First-principles data

Formula  Space group  Case  Functional  Result  measured
Nb4Mn6NiBe(0001)  P-3m1  no spin  DFT-PBEsol  surface energy 3.26 J/m2  -
Sr5C2Te  Cm  -  DFT (r2SCAN)  magnetic moment 0.01 μB/atom  -
Ba4Gd3Y5O15  Pm  -  DFT (r2SCAN)  largest atomic moment 6.85 μB; magnetisation 0.00 T; lead of parallel spins over the best other order -4 meV per magnetic atom  -
CaCuMn2Tc4O12  Immm  -  r2SCAN+U  calculated band gap 0.48 eV  -
BiCd2AuS4  Cmmm  -  DFT (r2SCAN)  density 7.43 g/cm³; energy above competing phases 158 meV/atom; cohesive energy 2.86 eV/atom; states at Fermi level 0.08 per eV per atom  -
Al4GeC2  P-3m1  -  DFT (r2SCAN)  density 3.19 g/cm³; energy above competing phases 263 meV/atom; cohesive energy 4.67 eV/atom; states at Fermi level 0.15 per eV per atom  -
AgSc(TeO3)2  P-3m1  -  DFT (r2SCAN)  magnetic moment 0.00 μB/atom  -
AlTaWO7  Cc  -  r2SCAN+rVV10  formation energy -2.84 eV/atom  -
CuAl2O4  P42/mcm  -  r2SCAN+U+rVV10  volume 11.6 Å³/atom  CuAl2O4 (Fd-3m): volume = 9.33 Å³/atom (diffraction)
KFeO2  Cc  -  DFT (r2SCAN)  largest atomic moment 3.52 μB; magnetisation 0.00 T; lead of parallel spins over the best other order -401 meV per magnetic atom  KFeO2 (Pbca): ordered moment = 3.91 μB (for Fe)
Mg2SiO4  Pbam  -  hybrid DFT (HSE06)  calculated least direct gap 6.53 eV  Mg2SiO4 (Pnma): optical gap = 8.4 eV (optical absorption and reflectivity)
Ti4N5  I4/m  -  DFT (r2SCAN)  density 4.74 g/cm³; cohesive energy 6.47 eV/atom; states at Fermi level 0.223 per eV per atom  -
PmUSn3  Cmmm  -  DFT (r2SCAN)  volume 27.4 Å³/atom  -
CoNb3S6  P6322  -  r2SCAN+rVV10  calculated band gap 0.00 eV  band gap = 0 eV (metallic, no gap)
Cs2Au2Sn  I41/amd  -  hybrid DFT (HSE06)  calculated band gap 0.81 eV  -
CaCdSe2  P63/mmc  -  DFT (r2SCAN)  calculated band gap 1.54 eV  -